Crystal	Space group	Case	experimental value	Functional	Remark	Mean atomic volume [Å3/atom]
Al1 Co1 Ir6	P4/mmm	-	-	PBEsol	-	13.5
Cs4 K1 P2 Rb1	P6̄2m	-	-	PBEsol	-	40.9
Cs2CaZn2S4	C2/m	-1% uniaxial strain along [010]	-	HSE06	-	26.9
Al1 In1 Te3	R3m	-	-	HSE06+D3	-	31.5
Ga1 In3 Se3 Te1	R3m	-	-	PET-OMat-S+D3(BJ) (machine-learned potential)	-	29.4
Ba3 Mg4 Sr1	P4/mmm	-	-	r²SCAN	-	40.5
InAl5As3P3	P3m1	-2.25% uniaxial strain along [11-20]	-	HSE06	-	22.2
Cs2PtTe2	Immm	-	-	MACE-MPA-0 (machine-learned potential)	-	39.4
As2 Ga3 In1 N2	Cm	at 3 GPa	-	PET-MAD-S 1.6 (machine-learned potential)	-	17.2
Ge2 S1 Se1	R3m	-	-	LDA	-	21.5
Br1 H1	P6₃/mmc	-	Br1 H1 (Cmc21): volume 23.36 Å³/atom (diffraction)	r²SCAN+D3(BJ)	-	17.4
Be1 Hg1 Se6 Te4 Zn8	C2	-	-	PET-OMat-S (machine-learned potential)	-	25.8
Bi4 Cr1 Te7	C2/m	-0.8% biaxial strain in the (010) plane	-	PBEsol	-	31.6
Cd2InSbO6	R3	+1.5% uniaxial strain along [0001]	-	r²SCAN	-	12.7
Pt7 Ru2	P3̄1m	-	-	HISS	-	14.6
I1 O6 Pt1 Rb1	P3̄1m	-	-	r²SCAN	-	17.5
Mo5 Nb1 W4	P4/mmm	-	-	PBEsol	-	15.7
Cd1 Hg3 S2 Te3 Zn1	Pm	-0.5% biaxial strain in the (001) plane	-	Stillinger-Weber (force field)	-	28.5
Al2 Ir3 Ta1	P4/mmm	at 10 GPa	-	HSE06	-	13.6
Pb1 Se4 Zn3	R3m	-	-	PBEsol	-	25.5
Mg1 Pb3 Se2 Te2	R3m	-3% biaxial strain in the (10-10) plane	-	HSE06	-	29.2
Na1 O4 Re1	I4₁/amd	-	-	MACE-MPA-0 (machine-learned potential)	-	17.5
Ti2SbBi	R-3m	-	-	PET-OMat-S (machine-learned potential)	-	23.1
Sn7S5Se2	R-3m	at 4 GPa	-	MACE-MPA-0 (machine-learned potential)	-	24.3
F6 Fe1 Li1	R3̄	-	-	MS1	-	13.4
Pt1 S2 Se2 Ti1	P3̄m1	-1.5% biaxial strain in the (11-20) plane	-	r²SCAN+rVV10	-	20.4
Ca1 Cd1 O6 Se1 Zn1	R3	-	-	LDA	doubtful: the cells may differ in a second way, such as a distortion that only some of them made, so their differences needn't come from the stated change	11.1
Br1 Ca2 H3	P3̄m1	-0.8% uniaxial strain along [0001]	-	LDA	-	13.7
TiNi3SiGe	P-6m2	at 2 GPa	-	vdW-DF2	-	13.6
CsNaBr2	P4/nmm	-	-	PBEsol	-	37.5
Ag1 Sn1	R3̄m	-	-	r²SCAN	-	21.9
α-Ta	-	-	volume 18.06 Å³/atom (diffraction)	vdW-DF2	-	19.1